Formula; Space group; Case; Method; Remark; Result; lab value
L12 Cu₃Au; No. 221; -0.8% biaxial strain in the (001) plane; GGA-PBEsol; -; volume 12.9 Å³ per atom; unstrained Cu3Au (Pm-3m): volume 13.08 Å³/atom (diffraction)
LiZr2NiIn; Cmmm; +1% biaxial strain in the (001) plane; GGA-PBE; -; "density of states within about 0.2 eV of the Fermi level 0.867 states/eV per atom; energy relative to the unstrained cell 0.839 meV/atom; mean in-plane stress, positive in tension 0.772 GPa"; -
In₂Al₃N₃Sb₂; No. 8; -; GGA-PBEsol; -; volume 18.4 Å³ per atom; -
ZrSi₅C₃Ge₃; No. 156; -; PET-MAD-S 1.6 (machine-learned potential); -; volume 14.7 Å³ per atom; -
MgAl2HfO6; R32; -; DFT-LDA; -; formation energy -3.34 eV per atom; -
S (sulfur); No. 154; -; PET-MAD-S 1.6 (machine-learned potential); doubtful: it relaxed to a cell whose proportions differ from the given one's by over 8%; "elastic constant C44 3.97 GPa; Poisson's ratio (Hill average) 0.300"; S (amorphous, glassy): Poisson's ratio 0.379 (273 K)
SnHfTe₄; -; 2D slab; GGA-PBE; doubtful; work function 5.15 eV; -
1T-hafnium disulfide; -; -; GW (G0W0@PBE); -; calculated band gap 1.72 eV; band gap 1.99 eV (1T, CdI2-type, 300 K, optical absorption)
Hg₂Cd₂S₃Se; No. 25; -; PET-MAD-S 1.6+D3(BJ) (machine-learned potential); -; lowest optical phonon at the zone centre (negative if imaginary) 18.19 cm⁻¹; -
AgHF₂ (silver bifluoride); No. 166; on the lattice of NaHF2; GGA-PBEsol; -; calculated band gap 1.15 eV; -
Zn₂CdMg₂O₅; No. 44; -; r²SCAN+D3(BJ)-ATM; -; formation energy -2.02 eV per atom; -
zinc-blende SiGe; No. 216; -; SCAN; -; formation energy 0.03 eV per atom; -